First-principles data

[r²SCAN] SrAu₃Al₃ in P2₁/m, monoclinic: atomic volume = 21 Å^3/atom
[r²SCAN] Lu3Pd4 in R-3: atomic volume = 19 Å^3/atom
[r²SCAN] Zr₂Cr₄Si₅ in Ibam, orthorhombic: atomic volume = 14 Å^3/atom; vs measured: volume 13.99 Å³/atom (diffraction)
[r²SCAN] TlCrRuO₆ in P312, trigonal: atomic volume = 12 Å^3/atom
[r²SCAN] BaPt3GeP in Cmcm: atomic volume = 22 Å^3/atom
[r²SCAN] Sc4Ru2CuGa in R-3m: atomic volume = 17 Å^3/atom
[r²SCAN] LaYCo6 in R3m: atomic volume = 15 Å^3/atom
[r²SCAN] CeNi₂ in Fd3̄m, cubic: atomic volume = 15 Å^3/atom; vs measured: volume 15.87 Å³/atom (diffraction)
[r²SCAN] LaTh₅S₆ in C2/m, monoclinic: atomic volume = 24 Å^3/atom
[r²SCAN] YAgSiS₄ in P2₁/m, monoclinic: atomic volume = 23 Å^3/atom
[r2SCAN+U] Ac2NbVO6 in R-3: atomic volume = 14 Å^3/atom
[r²SCAN] Sr₂MgN₂ in Ibam, orthorhombic: atomic volume = 17 Å^3/atom
[r2SCAN+rVV10] Tl₄PuCl₇ in C2/m, monoclinic: atomic volume = 30 Å^3/atom
[r²SCAN] Cs₃As₂F₉ in P3̄m1, trigonal: atomic volume = 21 Å^3/atom
[r²SCAN] SrMgAgAu₂ in I4̄m2, tetragonal: atomic volume = 23 Å^3/atom
[r²SCAN] Sc₃CrFe₈ in R3m, rhombohedral: atomic volume = 14 Å^3/atom